Simulation summary

[DFT-PBEsol] CrOCl (chromium(III) oxychloride), two-dimensional crystal: largest atomic spin magnetic moment = 2.389 μ_B
[OFR2] GaIn4P5 (I-4, no. 82): m_e* = 0.07 m0
[PET-OMAD-S (machine-learned potential)] LiSc2CSn (P4/mmm, no. 123): bulk modulus B_0 = 83 GPa
[DFT-HSE06] Pt2SiSn (Fdd2, no. 43): atomic volume = 17.6 Å3/atom
[B1WC] MoSiGe (P3212, no. 153), (11-20) in-plane biaxial strain of +1.5%: calculated minimum direct energy gap = 1.106 eV
[DFT-HSE06] Cr8TiTaHf2 (P-4m2, no. 115): atomic volume = 13.8 Å3/atom
[SCAN+rVV10] Al2SiO5 (Cmcm, no. 63): ΔH_f = -3.24 eV per atom; vs measured: Al2SiO5 (sillimanite, Pnma): formation enthalpy -2586.1 kJ/mol, or -3.3504 eV/atom (298.15 K)
[HSE03] Al6NPAs4 (Pm, no. 6): calculated minimum direct energy gap = 0.475 eV
[DFT-r2SCAN] NiCoCaSi2 (P42/mmc, no. 131): atomic volume = 14.9 Å3/atom
[PET-MAD-S 1.6 (machine-learned potential)] CV2 (P-3m1, no. 164), uniaxial strain ε = +2.4% along [0001]: atomic volume = 10.9 Å3/atom; vs measured: unstrained CV2 (Pbcn): volume 10.99 Å³/atom (diffraction)
[DFT-PBEsol] CdPb4S4Se (R3m, no. 160), with the lattice vectors of Pb4GeS4Se: calculated band gap E_g = 0.36 eV
[DFT-HSE06] Hg3PbSeTe3 (Pmm2, no. 25), with the lattice vectors of PbCd3SeTe3: average distance from each atom to its closest neighbor = 2.805 Å, ⟨d⟩ from the Hg site to its 4 NNs = 2.827 Å
[MACE-MPA-0 (machine-learned potential)] Pd3Co3Pt2Ni2 (P4mm): bulk modulus B_0 = 194 GPa
[DFT-r2SCAN] V4AuAlB2 (P-6m2): bulk modulus B_0 = 174 GPa
[SevenNet-0 (machine-learned potential)] Be3Mg4S6Se (R3m, no. 160): stiffness matrix element C44 = 17.49 GPa, ν (Hill average) = 0.339, longitudinal wave speed c_L in a polycrystal = 6.201 km/s, aggregate shear-wave velocity V_S = 3.063 km/s, Debye temperature from elastic wave velocities = 379.5 K
[DFT-PBEsol] RhNi3Nb4 (Pmmm, no. 47): density of states within about 0.2 eV of the Fermi energy = 0.873 states/eV per atom, Voigt–Reuss–Hill shear modulus = 64.19 GPa, Young's modulus (Voigt–Reuss–Hill average) = 175.4 GPa, ν (Hill average) = 0.366, longitudinal wave speed c_L in a polycrystal = 5.645 km/s, aggregate shear-wave velocity V_S = 2.596 km/s
[DFT-HSE06] MgLi2GeTe4 (I-4, no. 82): atomic volume = 31.3 Å3/atom
[HISS] CsGeBiCl6 (P312, no. 149): calculated minimum direct energy gap = 4.452 eV, stiffness matrix element C11 = 6.00 GPa, stiffness matrix element C12 = 33.40 GPa, stiffness matrix element C13 = 9.14 GPa, stiffness matrix element C33 = 13.28 GPa, stiffness matrix element C44 = 5.27 GPa
[DFT-PBEsol] CuCo2NbTi (P42/mnm, no. 136): ΔH_f = -0.16 eV per atom
[DFT-HSE06] MgIrRuMnC (Pmmm) (remark: not the ground state): atomic volume = 13.2 Å3/atom
[PET-MAD-S 1.6 (machine-learned potential)] CaSb4 (P21/c, no. 14): atomic volume = 36.0 Å3/atom
[optB88-vdW] Nb5TaN6 (Amm2, no. 38) (remark: doubtful: it includes the strain energy of another functional's geometry): ΔH_f = -1.44 eV per atom
[DFT-r2SCAN] Nb4Al3 (I4/mmm), -1.5% biaxial strain in the (001) plane: atomic volume = 17.1 Å3/atom
[SevenNet-0 (machine-learned potential)] Cu7MgS5Se3 (P3m1, no. 156): Voigt–Reuss–Hill shear modulus = 12.82 GPa, Young's modulus (Voigt–Reuss–Hill average) = 36.33 GPa, stiffness matrix element C11 = 90.42 GPa, stiffness matrix element C12 = 65.89 GPa, stiffness matrix element C13 = 59.47 GPa, stiffness matrix element C33 = 105.7 GPa